DFT results

formula & space group & case & method & calculated minimum vertical band gap [eV] & experimental value \\
\hline
hexagonal CsMgCl$_{3}$ & - & - & GW (G0W0@PBE) & 7.736 & band gap 8.5 eV \\
ScInAl$_{2}$N$_{4}$ & I$\bar{4}$, tetragonal & - & r2SCAN & 3.274 & - \\
rhombohedral WS$_{2}$ & - & under uniaxial strain of +0.8% in the [11$\bar{2}$0] direction & PBE+D3(BJ) & 1.877 & unstrained WS2 (3R, R3m): smallest direct gap 2.06 eV (77 K, A exciton transition energy, exciton binding not added) \\
TiGeO4 & Cmmm & on the lattice of SnGeO4 & PBEsol & 0.896 & - \\
Zn4ZrGeSi2N8 & P1 & - & HSE06@PBE & 4.083 & - \\
InGa$_{2}$AlO$_{6}$ & R3, rhombohedral & +1% strain along [1$\bar{1}$00], no Poisson relaxation & HSE06@PBE & 4.436 & - \\
MgZnSe$_{2}$ & P3m1, trigonal & +0.8% biaxial strain parallel to (0001) & r2SCAN & 2.074 & - \\
NaI & Fm-3m & +2.4% biaxial strain in the (110) plane, other dimensions held & LDA & 3.689 & unstrained NaI (Fm-3m): band gap 5.8 eV \\
GeSi$_{5}$ & I$\bar{4}$m2, tetragonal & -1% biaxial strain parallel to (110) & r2SCANh & 1.125 & - \\
In5P4As & I-4 & at 2 GPa & HSE06@PBE & 1.076 & - \\
H$_{2}$TeO$_{4}$ & P2$_{1}$2$_{1}$2$_{1}$, orthorhombic & cell parameters taken from H$_{2}$SeO$_{4}$ & rev-vdW-DF2 & 1.529 & - \\
ScAlN2 & P4/mmm & +1.6% biaxial strain in the (100) plane, other dimensions held & GW (G0W0@PBEsol) & 1.774 & - \\